Simulation summary

crystal & space group & system & method & remark & result & experimental value \\
\hline
Sc3Au2In & P4/mmm & - & PET-OMat-S (machine-learned potential) & - & elastic constant C44 48.24 GPa; Poisson's ratio (Hill average) 0.326; longitudinal speed of sound in a polycrystal 3.888 km/s; transverse speed of sound in a polycrystal 1.974 km/s; elastic Debye temperature 239.6 K & - \\
Hf4Pd5In & P4/mmm & - & SevenNet-l3i5 (machine-learned potential) & - & elastic constant C44 14.30 GPa; Poisson's ratio (Hill average) 0.439; longitudinal speed of sound in a polycrystal 3.429 km/s; transverse speed of sound in a polycrystal 1.131 km/s; elastic Debye temperature 144.6 K & - \\
Co4PtNi & P-6m2 & - & EAM (force field) & - & elastic constant C44 60.95 GPa; Poisson's ratio (Hill average) 0.356; longitudinal speed of sound in a polycrystal 4.749 km/s; transverse speed of sound in a polycrystal 2.245 km/s; elastic Debye temperature 331.3 K & - \\
As4Se3 & R-3m & - & rev-vdW-DF2 & - & elastic constant C44 36.35 GPa; Poisson's ratio (Hill average) 0.243 & - \\
PdTl2F5 & P4/mmm & - & SevenNet-l3i5 (machine-learned potential) & - & elastic constant C44 6.44 GPa; Poisson's ratio (Hill average) 0.306; longitudinal speed of sound in a polycrystal 2.353 km/s; transverse speed of sound in a polycrystal 1.244 km/s; elastic Debye temperature 151.4 K & - \\
V5RhSi2 & P-4m2 & - & PET-OMat-S (machine-learned potential) & - & elastic constant C44 92.19 GPa; Poisson's ratio (Hill average) 0.280; longitudinal speed of sound in a polycrystal 7.013 km/s; transverse speed of sound in a polycrystal 3.876 km/s; elastic Debye temperature 545.9 K & - \\
IrCo2CuAl4 & R-3m & - & MACE-MPA-0 (machine-learned potential) & - & elastic constant C44 61.34 GPa; Poisson's ratio (Hill average) 0.320; longitudinal speed of sound in a polycrystal 5.954 km/s; transverse speed of sound in a polycrystal 3.063 km/s; elastic Debye temperature 439.9 K & - \\
IrMn8 & I4/mmm & - & r²SCAN & not the ground state; doubtful & elastic constant C44 202.5 GPa; Poisson's ratio (Hill average) 0.290; longitudinal speed of sound in a polycrystal 6.994 km/s; transverse speed of sound in a polycrystal 3.801 km/s; elastic Debye temperature 569.3 K & - \\
ZrPdAuIn & F-43m & - & r²SCAN & - & elastic constant C44 63.03 GPa; Poisson's ratio (Hill average) 0.409 & - \\
HfAgGe2 & P4/nmm & - & PET-MAD-S 1.6 (machine-learned potential) & - & elastic constant C44 49.66 GPa; Poisson's ratio (Hill average) 0.294; longitudinal speed of sound in a polycrystal 4.335 km/s; transverse speed of sound in a polycrystal 2.343 km/s; elastic Debye temperature 299.3 K & - \\
ScCr2AlO6 & R3 & - & MACE-MPA-0+D3(BJ) (machine-learned potential) & - & elastic constant C44 106.2 GPa; Poisson's ratio (Hill average) 0.305; longitudinal speed of sound in a polycrystal 8.766 km/s; transverse speed of sound in a polycrystal 4.638 km/s; elastic Debye temperature 713.6 K & - \\
Mn2IrNi3Ga2 & P-4m2 & - & SevenNet-l3i5 (machine-learned potential) & - & elastic constant C44 81.25 GPa; Poisson's ratio (Hill average) 0.341; longitudinal speed of sound in a polycrystal 4.560 km/s; transverse speed of sound in a polycrystal 2.239 km/s; elastic Debye temperature 320.6 K & - \\
CrCo4 & I4/m & - & MEAM (force field) & - & elastic constant C44 75.54 GPa; Poisson's ratio (Hill average) 0.348; longitudinal speed of sound in a polycrystal 5.706 km/s; transverse speed of sound in a polycrystal 2.752 km/s; elastic Debye temperature 412.6 K & - \\
RbAgHgSe2 & I-4m2 & - & PET-OMAD-S (machine-learned potential) & - & elastic constant C44 5.63 GPa; Poisson's ratio (Hill average) 0.343; longitudinal speed of sound in a polycrystal 2.369 km/s; transverse speed of sound in a polycrystal 1.158 km/s; elastic Debye temperature 130.1 K & - \\
Sc2FeAl4Sn2 & I4/mmm & - & MACE-MPA-0 (machine-learned potential) & - & elastic constant C44 21.76 GPa; Poisson's ratio (Hill average) 0.298; longitudinal speed of sound in a polycrystal 5.377 km/s; transverse speed of sound in a polycrystal 2.886 km/s; elastic Debye temperature 360.7 K & - \\
Li2MgSnS4 & I-4 & - & PET-MAD-S 1.6 (machine-learned potential) & - & elastic constant C44 26.96 GPa; Poisson's ratio (Hill average) 0.307; longitudinal speed of sound in a polycrystal 4.844 km/s; transverse speed of sound in a polycrystal 2.557 km/s; elastic Debye temperature 302.3 K & - \\
Ni4Ru5Cu & P4/mmm & - & MACE-MPA-0 (machine-learned potential) & - & elastic constant C44 147.8 GPa; Poisson's ratio (Hill average) 0.321; longitudinal speed of sound in a polycrystal 5.984 km/s; transverse speed of sound in a polycrystal 3.071 km/s; elastic Debye temperature 440.3 K & - \\
KBiZr2O6 & R3 & - & MACE-MPA-0 (machine-learned potential) & - & elastic constant C44 48.92 GPa; Poisson's ratio (Hill average) 0.255; longitudinal speed of sound in a polycrystal 5.357 km/s; transverse speed of sound in a polycrystal 3.071 km/s; elastic Debye temperature 413.0 K & - \\
Mg2CdZn2Se5 & I-4m2 & on the lattice of Mg2CdZn2S5 & SevenNet-0 (machine-learned potential) & - & elastic constant C44 16.80 GPa; Poisson's ratio (Hill average) 0.441; longitudinal speed of sound in a polycrystal 4.590 km/s; transverse speed of sound in a polycrystal 1.496 km/s; elastic Debye temperature 179.6 K & - \\
Zr2FeCo & P4/mmm & - & MACE-MPA-0 (machine-learned potential) & - & elastic constant C44 36.77 GPa; Poisson's ratio (Hill average) 0.339; longitudinal speed of sound in a polycrystal 4.965 km/s; transverse speed of sound in a polycrystal 2.450 km/s; elastic Debye temperature 324.0 K & - \\
Ba2PdS & R-3m & - & MACE-MPA-0 (machine-learned potential) & - & elastic constant C44 16.87 GPa; Poisson's ratio (Hill average) 0.288; longitudinal speed of sound in a polycrystal 3.117 km/s; transverse speed of sound in a polycrystal 1.700 km/s; elastic Debye temperature 172.9 K & - \\
RhCoAl2 & Fm-3m & - & GGA-PBEsol & - & elastic constant C44 127.3 GPa; Poisson's ratio (Hill average) 0.285; longitudinal speed of sound in a polycrystal 6.784 km/s; transverse speed of sound in a polycrystal 3.718 km/s; elastic Debye temperature 535.1 K & - \\
MnPd2PtNi4 & P4/mmm & - & SevenNet-0 (machine-learned potential) & - & elastic constant C44 85.72 GPa; Poisson's ratio (Hill average) 0.345; longitudinal speed of sound in a polycrystal 4.798 km/s; transverse speed of sound in a polycrystal 2.336 km/s; elastic Debye temperature 333.9 K & - \\
Sc4Ir3 & R-3m & - & SevenNet-0 (machine-learned potential) & - & elastic constant C44 32.58 GPa; Poisson's ratio (Hill average) 0.389; longitudinal speed of sound in a polycrystal 4.117 km/s; transverse speed of sound in a polycrystal 1.752 km/s; elastic Debye temperature 220.1 K & - \\
AgCu2GaSe4 & I-42m & - & PET-OMat-S (machine-learned potential) & - & elastic constant C44 17.25 GPa; Poisson's ratio (Hill average) 0.400; longitudinal speed of sound in a polycrystal 3.698 km/s; transverse speed of sound in a polycrystal 1.513 km/s; elastic Debye temperature 179.3 K & - \\
MnPd2Al4 & R-3m & - & PET-OMat-S (machine-learned potential) & - & elastic constant C44 48.13 GPa; Poisson's ratio (Hill average) 0.306; longitudinal speed of sound in a polycrystal 5.728 km/s; transverse speed of sound in a polycrystal 3.028 km/s; elastic Debye temperature 406.6 K & - \\
SnGeS2 & P4/mmm & - & rVV10 & - & elastic constant C44 22.12 GPa; Poisson's ratio (Hill average) 0.260; longitudinal speed of sound in a polycrystal 4.756 km/s; transverse speed of sound in a polycrystal 2.708 km/s; elastic Debye temperature 313.3 K & - \\
Nb2TiMo & P4/mmm & - & PET-OMat-S (machine-learned potential) & - & elastic constant C44 13.54 GPa; Poisson's ratio (Hill average) 0.421; longitudinal speed of sound in a polycrystal 4.958 km/s; transverse speed of sound in a polycrystal 1.835 km/s; elastic Debye temperature 239.7 K & Nb2TiMo (alloy, Im-3m): Debye temperature 322 K (calorimetric, T^3 term of low-temperature heat capacity) \\
LaY3Ag2 & P4/mmm & - & SevenNet-l3i5 (machine-learned potential) & - & elastic constant C44 17.45 GPa; Poisson's ratio (Hill average) 0.342; longitudinal speed of sound in a polycrystal 3.351 km/s; transverse speed of sound in a polycrystal 1.642 km/s; elastic Debye temperature 180.6 K & - \\
YScCu2O4 & P-3m1 & - & SevenNet-l3i5 (machine-learned potential) & - & elastic constant C44 12.54 GPa; Poisson's ratio (Hill average) 0.376 & - \\
BaCa2Zn2CdSn & R3m & - & PET-OMAD-S (machine-learned potential) & - & elastic constant C44 17.69 GPa; Poisson's ratio (Hill average) 0.265; longitudinal speed of sound in a polycrystal 3.308 km/s; transverse speed of sound in a polycrystal 1.872 km/s; elastic Debye temperature 204.0 K & - \\
V5MnFe4 & P4/mmm & - & SevenNet-l3i5 (machine-learned potential) & - & elastic constant C44 14.56 GPa; Poisson's ratio (Hill average) 0.450; longitudinal speed of sound in a polycrystal 5.500 km/s; transverse speed of sound in a polycrystal 1.665 km/s; elastic Debye temperature 246.6 K & - \\